{"formula": "Ag₃Au₃O₄", "sg": "R3̄m", "xc": "PET-OMat-S (machine-learned potential)", "volume [Å³ per atom]": 17.5}
{"formula": "AgIn₂AsS₂", "sg": "I4̄m2", "case": "at 4 GPa", "xc": "r2SCAN", "volume [Å³ per atom]": 24.4}
{"formula": "TaNbRu₂", "sg": "Imma", "xc": "TM", "volume [Å³ per atom]": 15.7}
{"formula": "NbPS", "sg": "Immm", "observed": "volume = 16.08 Å³/atom (diffraction)", "xc": "BEEF-vdW", "volume [Å³ per atom]": 16.4}
{"formula": "FeC₄O₄", "sg": "Ibam", "xc": "rVV10", "volume [Å³ per atom]": 14.2}
{"formula": "Al5P4Sb", "sg": "R3m", "xc": "GFN1-xTB (tight binding)", "volume [Å³ per atom]": 22.0}
{"formula": "Ta2Li", "sg": "P21/m", "case": "at 5 GPa", "xc": "r2SCAN+SOC", "volume [Å³ per atom]": 16.8}
{"formula": "Sr₂ZrTiO₆", "sg": "C2/m", "case": "+1.6% biaxial strain in the (001) plane", "xc": "rMS-RPBEl", "volume [Å³ per atom]": 13.6}
{"formula": "BaMgGe", "sg": "F-43m", "observed": "BaMgGe (P4/nmm): volume = 28.42 Å³/atom (diffraction)", "xc": "PET-OMAD-S (machine-learned potential)", "volume [Å³ per atom]": 31.7}
{"formula": "Cd3Zn4Se7", "sg": "R3m", "xc": "r2SCAN", "volume [Å³ per atom]": 25.3}
{"formula": "Ba₂ScO₃F", "sg": "P4/nmm", "case": "-2.4% uniaxial strain along [001]", "xc": "PBEsol", "volume [Å³ per atom]": 16.2}
{"formula": "LiTlSSe", "sg": "Cc", "xc": "HSE06", "volume [Å³ per atom]": 25.4}
{"formula": "SnPb", "sg": "P4/mmm", "xc": "PBEsol", "volume [Å³ per atom]": 28.3}
{"formula": "scandium dioxide", "sg": "C2/m", "case": "-1.5% uniaxial strain along [100]", "xc": "HSE06", "volume [Å³ per atom]": 10.4}
{"formula": "MgMoN2", "sg": "P63/mmc", "case": "+2% uniaxial strain along [0001]", "observed": "unstrained MgMoN2 (P63/mmc): volume = 9.68 Å³/atom (298 K, diffraction)", "xc": "PBEsol", "volume [Å³ per atom]": 9.7}
{"formula": "Mg₄ZnSe₅", "sg": "R3m", "case": "at 3 GPa", "xc": "PBEsol", "volume [Å³ per atom]": 24.0}
{"formula": "Na₃In₃SeS₅", "sg": "P31m", "case": "at 1 GPa", "xc": "PBEsol", "volume [Å³ per atom]": 21.0}
{"formula": "ZrTiCl4F2", "sg": "I4/mmm", "xc": "r2SCAN", "volume [Å³ per atom]": 25.0}
{"formula": "AlSn₃Cu₂", "sg": "Fmm2", "xc": "BEEF-vdW", "volume [Å³ per atom]": 20.3}
{"formula": "TiRuAl₄", "sg": "Cmmm", "xc": "PBEsol", "volume [Å³ per atom]": 18.1}
{"formula": "trigonal BaSi2", "sg": "P-3m1", "case": "-1.5% biaxial strain in the (10-10) plane", "observed": "unstrained BaSi2 (P-3m1): volume = 25.20 Å³/atom (diffraction)", "xc": "r2SCAN+rVV10+SOC", "volume [Å³ per atom]": 24.7}
{"formula": "CsNaLiTaS₄", "sg": "I4̄", "case": "at 3 GPa", "xc": "r2SCAN", "volume [Å³ per atom]": 25.3}
{"formula": "Ag₂TiCl₆", "sg": "R3̄", "xc": "PET-MAD-S 1.6 (machine-learned potential)", "volume [Å³ per atom]": 23.8}
{"formula": "PtPdAgIn", "sg": "Pmmm", "xc": "HSE06", "volume [Å³ per atom]": 16.7}
{"formula": "SnHfO₄", "sg": "Pmmm", "xc": "HISS", "volume [Å³ per atom]": 12.1}
{"formula": "Cu3Ni", "sg": "Pm-3m", "xc": "r2SCAN", "volume [Å³ per atom]": 11.2}
{"formula": "AuSnBi", "sg": "F4̄3m", "xc": "MS0", "volume [Å³ per atom]": 26.3}
{"formula": "Gd₂In", "sg": "P6₃/mmc", "observed": "volume = 28.57 Å³/atom (diffraction)", "xc": "r2SCAN", "volume [Å³ per atom]": 28.8}
{"formula": "BaTi2Ir2", "sg": "I4/mmm", "xc": "PET-OMat-S (machine-learned potential)", "volume [Å³ per atom]": 21.8}
{"formula": "BiAsO4", "sg": "I41/a", "observed": "volume = 12.58 Å³/atom (diffraction)", "xc": "AM05", "volume [Å³ per atom]": 12.7}
{"formula": "tin ditelluride", "sg": "I4/mmm", "xc": "rVV10", "volume [Å³ per atom]": 33.4}
{"formula": "AuHg₂BSe₄", "sg": "I4̄", "xc": "HSE06", "volume [Å³ per atom]": 23.8}